| formula | space group | case | theory | volume [Å³ per atom] | experiment |
|---|---|---|---|---|---|
| CaPb3S4 | Pm-3m | - | r2SCAN | 25.9 | - |
| TiBe<sub>13</sub> | Fm-3c | - | r2SCAN+rVV10 | 8.6 | - |
| ScNbCo<sub>4</sub>Be<sub>2</sub> | P4/mmm | - | r2SCAN | 11.8 | - |
| Cs<sub>2</sub>LiLaBi<sub>2</sub> | Ibam | without spin polarization | r2SCAN | 44.8 | - |
| MnRhO<sub>3</sub> | C2 | - | r2SCAN+U | 10.5 | - |
| BaCu2S2 | I4/mmm | - | r2SCAN+rVV10 | 18.8 | BaCu2S2 (Pnma): volume 19.51 Å³/atom (diffraction) |
| YNiSi<sub>3</sub> | Cmcm | - | r2SCAN | 16.2 | YNiSi3 (Amm2): volume 16.59 Å³/atom (diffraction) |
| NiMn<sub>2</sub>Se<sub>4</sub> | Fd-3m | - | r2SCAN | 20.0 | - |
| GeSiO<sub>4</sub> | P-42<sub>1</sub>m | - | r2SCANh | 15.4 | - |
| Sr<sub>2</sub>Cu<sub>3</sub>O<sub>4</sub>Br<sub>2</sub> | I4/mmm | - | r2SCAN | 18.4 | volume 18.22 Å³/atom (diffraction) |
| ThFe<sub>2</sub>Al<sub>3</sub> | Cmmm | - | r2SCAN | 17.1 | - |
| AcThO<sub>2</sub>N | P3m1 | - | r2SCAN | 17.2 | - |
| Cd(OH)<sub>2</sub>·4H<sub>2</sub>O | C2 | - | r2SCAN+rVV10 | 8.0 | - |
| KCdSb | P4/nmm | - | r2SCAN+rVV10 | 31.4 | - |
| KLi<sub>2</sub>AuO<sub>2</sub> | Pnnm | - | r2SCAN | 13.9 | - |
| CsC<sub>2</sub>N<sub>3</sub> (cesium dicyanamide) | P1 | - | r2SCAN+rVV10 | 15.8 | - |